compound & symmetry & case & method & remark & result & expt. \\
\hline
CaKNbO6W & F-43m & at 5 gigapascals & PBE & - & volume 12.4 Å³ per atom & - \\
yttrium(III) nitride & P-6m2 & - & PBE & - & formation energy -1.26 eV per atom & YN (cubic, Fm-3m): formation enthalpy = -299.2 kJ/mol (298 K) \\
CaMn2O6Pr & Pmn21 & - & PBE+U & - & lattice constant a 7.674 Å; lattice constant b 5.532 Å; lattice constant c 5.457 Å & - \\
W2IrPt & Pmm2 & - & PBEsol & - & volume 14.9 Å³ per atom & - \\
Cu3S2Se & P-6m2 & -1.2% uniaxial strain along [0001] & SevenNet-l3i5 (machine-learned potential) & - & energy relative to the unstrained cell 1.046 meV/atom; uniaxial stress, positive in tension -1.549 GPa & - \\
indium(II) sulfide & I4/mcm & uniaxial [110] strain of +2.25% & r2SCAN & - & volume 25.9 Å³ per atom & unstrained InS (Pnnm): volume = 23.29 Å³/atom (diffraction) \\
Ta3NbO10 & Pm & +4.5% shear strain between [100] and [001] & LAK & - & calculated band gap 2.63 eV & - \\
TiWO5 & Pm & at 2.5 GPa & PBEsol & - & hole mass (harmonic mean over directions) 1.883 m_e & - \\
Sn3V2S2Se8 & P3m1 & - & revTPSS & - & density of states within about 0.4 eV of the Fermi level 0.404 states/eV per atom; spin polarisation near the Fermi level 72.63 %; largest spin moment on one atom 1.380 μB & - \\
C15 NaPt2 & - & at 2.5 gigapascals & PBE & - & lowest optical phonon at the zone centre (negative if imaginary) 68.94 cm⁻¹ & - \\
N6Nb4TiZr & C2 & at 6 gigapascals & PET-OMat-S (machine-learned potential) & - & volume 10.8 Å³ per atom & - \\
CuAlCl2Br2 & Cm & +1% uniaxial strain along [010] & PBE+D3(BJ) & - & longest distance from Cl to its first shell of neighbours 2.382 Å; mean transverse strain -0.248 % & - \\
HfO8Zr3 & I4/mmm & - & r2SCAN & doubtful & hole mass (harmonic mean over directions) 0.872 m_e & - \\
As2Be2Ca & P-3m1 & uniaxial [0001] strain of -2% & r2SCAN & - & calculated smallest direct gap 1.991 eV & - \\
rutile titanium(IV) oxide & - & - & r2SCAN & doubtful: it includes the strain energy of another functional's geometry & formation energy -3.33 eV per atom & formation enthalpy = -218 kcal/mol (rutile) \\
Be3Bi2GaP & P-6m2 & - & PET-MAD-S 1.6 (machine-learned potential) & - & lowest optical phonon at the zone centre (negative if imaginary) -210.0 cm⁻¹ & - \\